When W4STe7 (Cm) is calculated with optB88-vdW, the formation energy is -0.1 eV per atom.

We ran GGA-PBE on PdPt3Ge2Si2 (Pm) and found that its lattice constant a is 5.798 Å, its lattice constant b is 3.628 Å, its lattice constant c is 6.114 Å, its density is 11.53 g/cm³, its mean distance to the nearest neighbour is 2.478 Å and its β of the conventional cell is 90.08 °.

We ran r²SCAN on Sr2LaCr3O8 (strontium lanthanum chromium oxide) (P4/mmm) and found that its largest spin moment on one atom is 2.700 μB.

When Na3RbF4 (Cmmm) is calculated with GGA-PBE, the mean electron effective mass is 0.54 electron masses.

We ran GGA-PBE on AlB3As4 (Imm2) (remark: doubtful: the gap is so narrow that the bands may be crossed or inverted) and found that its calculated smallest direct gap is 0.227 eV.

We ran GGA-PBE on In3AlP4 (Amm2) (+2% uniaxial strain along [010]) and found that its mean electron effective mass is 0.08 electron masses.

We ran GGA-PBEsol on HfWO5 (hafnium tungsten oxide) (Pmm2) (+2% biaxial strain in the (001) plane) and found that its energy relative to the unstrained cell is 15.01 meV/atom and its mean in-plane stress, positive in tension is 8.552 GPa.

We ran r2SCAN+D3(BJ) on CsCl-type CsAu (Pm-3m) and found that its calculated band gap is 1.3 eV. In experiments on it, the band gap is 2.5 eV.

We ran PET-OMat-S (machine-learned potential) on Al4As3Sb (Amm2) and found that its elastic Debye temperature is 347.5 K.

When SrCaTi2O6 (strontium calcium titanium oxide) (P4/mmm) is calculated with TPSS, the calculated band gap is 1.9 eV.

When GaAlSb2 (gallium aluminum antimonide) (Cm) is calculated with HSE06@PBE, the calculated band gap is 0.9 eV.

When Zn2As3I (C2/c) (+0.75% uniaxial strain along [010]) is calculated with PBE+D2, the calculated smallest direct gap is 1.171 eV.